First-principles data

- In3GaP3As in Amm2: HSE06+D3(BJ) theoretical band gap 1.29 eV
- zinc-blende GaN in F-43m: DFT (PBE) ε_s 11.0; vs lab value: static permittivity = 9.4 (zincblende, 300 K)
- WMoTe4, sheet, -1.2% biaxial strain in its plane: DFT (PBEsol) hole effective mass (harmonic mean over directions) 0.581 m_0, strain energy per atom 3.967 meV/atom, avg. in-plane σ_2D (tension > 0) -1.425 N/m
- stishovite (SiO2) in P42/mnm: HSE06@PBE theoretical band gap 7.64 eV; vs lab value: optical gap = 8.75 eV (single crystal, 290 K, optical absorption threshold)
- CsKMgTe2 in P-4m2: PBE0@PBE theoretical E_g (direct) 3.064 eV
- Li2TaNbO6 in R3, +1.2% biaxial strain in the (0001) plane: PET-MAD-S 1.6 (machine-learned potential) strain energy per atom 3.184 meV/atom, mean in-plane stress σ_∥ (positive = tensile) 3.822 GPa
- TiSSe in P3m1, lattice fixed to that of SnSSe: HSE06 hybrid DFT theoretical E_g (direct) 0.932 eV
- GaSi11 in Cm: DFT (PBEsol) average Si-site bond length (8 nearest neighbors) 2.652 Å
- Sb2WO6 in Aea2: DFT (PBEsol) (remark: doubtful) electron effective mass 1.28 m_0
- HfZr2O6 in C2: DFT (PBE) lattice constant a 10.75 Å, unit cell dimension b 6.209 Å, cell length c 6.820 Å, density 3.333 g/cm^3, nearest-neighbor distance averaged over all atoms 1.960 Å, β (conventional cell) 90.03 °
- CdI2-type MgI2 in P-3m1: PBEsol+D3 average volume per atom 33.2 Å³ per atom; vs lab value: volume = 34.18 Å³/atom (150 K, diffraction)
- Al2PSb in R3m, -0.5% biaxial strain in the (0001) plane: DFT (PBE) average volume per atom 25.0 Å³ per atom
- PbMg4S5 in I4/mmm: DFT-LDA average volume per atom 19.1 Å³ per atom
- O3-NaScO2, (0001) in-plane biaxial strain of +1.5%: DFT (PBE) average volume per atom 12.3 Å³ per atom; vs lab value: unstrained NaScO2 (R-3m): volume = 11.77 Å³/atom (diffraction)
- rhombohedral YOF, input structure in space group R-3m: r2SCAN meta-GGA density 5.230 g/cm^3, nearest-neighbor distance averaged over all atoms 2.314 Å, lattice constant a 3.797 Å, cell length c 18.90 Å, closest interatomic contact involving yttrium 2.262 Å; vs lab value: density = 5.23 g/cm³ (rhombohedral, powder, X-ray density, X-ray diffraction), a = 3.826, c = 18.966 Å (β, rhombohedral)
- WZrTi2Si8 in Amm2, lattice fixed to that of HfZrTi2Si8: r²SCAN+SOC electronic density of states near the Fermi level (within about 0.4 eV) 0.399 states/eV per atom